DFT results

GGA-PBEsol run on Y2Mn2O7 (space group Fd-3m), spins alternating (001) planes finished: magnetic moment per atom = 0.00 μB per atom; vs lab value: Y2Mn2O7 (Fd-3m): saturation moment per atom 0.4818 μB (powder, 5 K, magnetization versus field)
r²SCAN run on silver molybdenum oxide AgMoO₃ (space group Pm3̄m), lattice fixed to that of AgNbO₃ finished: magnetic moment per atom = 0.07 μB per atom
WC run on CoCu₃ intermetallic (space group R3̄m), (112̄0)-plane biaxial strain: -4.5%, cell clamped out of plane finished: magnetic moment per atom = 0.31 μB per atom
PBE+SOC run on fcc nickel finished: magnetic moment per atom = 0.64 μB per atom; vs lab value: saturation moment per atom 0.604 μB (fcc)
r²SCAN run on rubidium rhenium oxide RbRe₂O₆ (space group Fd3̄m) finished: magnetic moment per atom = 0.33 μB per atom
GGA-PBE run on Co₃Fe intermetallic (space group Pm3̄m) finished: magnetic moment per atom = 1.79 μB per atom
GGA-PBE run on Mn₂Sb (dimanganese antimonide) (space group P4/nmm), ferromagnetic (100) sheets with alternating magnetization finished: magnetic moment per atom = 0.00 μB per atom; vs lab value: Mn2Sb (P4/nmm): saturation moment per atom 0.627 μB (0 K, absolute saturation)
GGA-PBEsol run on CoAg (space group R-3m), at 6 GPa finished: magnetic moment per atom = 0.86 μB per atom
GGA-PBE run on iron nickel boride FeNiB₂ (space group Amm2), uniaxial strain ε = -1.2% along [010] finished: magnetic moment per atom = 0.25 μB per atom
PBE+U run on europium cobalt molybdenum oxide Eu₂CoMoO₆ (space group Immm) finished: magnetic moment per atom = 0.00 μB per atom
PBE+U run on double perovskite FeCrLa₂O₆ (space group P2₁/c) finished: magnetic moment per atom = 0.80 μB per atom
r²SCAN run on Tl2MnI6O18 (space group R-3) finished: magnetic moment per atom = 0.11 μB per atom
PBE+U run on barium lutetium nickel oxide BaLu₂Ni₂O₇ (space group C2/m) finished: magnetic moment per atom = 0.17 μB per atom
PBE+rVV10L run on Mn2SSe (space group P4mm), +1.5% biaxial strain in the (001) plane finished: magnetic moment per atom = 0.00 μB per atom
GGA-PBEsol run on CaNdV2O5 (space group P4/mmm) (remark: doubtful: the cells may be in different spin or electronic states, so their differences needn't come from the stated change) finished: magnetic moment per atom = 0.38 μB per atom
GGA-PBEsol run on Fe₅CoPtNi intermetallic (space group P4/mmm), uniaxial strain ε = +0.8% along [010] finished: magnetic moment per atom = 1.92 μB per atom
GGA-PBE run on cubic barium ruthenate finished: magnetic moment per atom = 0.43 μB per atom; vs lab value: saturation moment per atom 0.16 μB (3C cubic perovskite)
GGA-PBEsol run on Mn3Sn (space group P63/mmc) finished: magnetic moment per atom = 1.30 μB per atom
TPSS run on MnMgSSe (space group Pmm2) (remark: not the ground state) finished: magnetic moment per atom = 1.25 μB per atom
r²SCAN run on LiNi5O5F (space group P4/mmm) finished: magnetic moment per atom = 0.00 μB per atom
revPBE run on Ge₂VSbTe₅ (space group P3m1) finished: magnetic moment per atom = 0.23 μB per atom
GGA-PBE run on MnFe₄Co₃ intermetallic (space group Cmm2), (001) in-plane biaxial strain of +1.5% finished: magnetic moment per atom = 2.13 μB per atom
GGA-PBEsol run on colquiriite-type CrCaLiF₆, +4.5% [11̄00]/[0001] shear strain finished: magnetic moment per atom = 0.33 μB per atom
vdW-DF-C09 run on NiCl₂ (nickel(II) chloride) (space group R3̄m), lattice fixed to that of NiBr₂ finished: magnetic moment per atom = 0.67 μB per atom